Computed values

When SrCoNiAs2 (I-4m2) is calculated with SevenNet-l3i5 (machine-learned potential), the E_f is -0.6 eV per atom.
When a freestanding sheet of BP (P63/mmc) (3-layer stack) is calculated with LDA (remark: doubtful: the gap is so narrow that the bands may be crossed or inverted), the calculated direct band gap is 0.045 eV. As measured, BP (F-43m) has a smallest direct gap of 4.25 eV (film, photo- and electroreflectance).
We ran PBE on the (010) face of sinoite (Si2N2O) (film 5.5 angstroms in thickness) and found that its calculated bandgap energy is 2.7 eV.
We ran r2SCAN on TaSeS (P3m1) and found that its calculated bandgap energy is 0.0 eV. Experimentally, TaSeS (1T, P-3m1) has a band gap of 0 eV (a metal, no gap).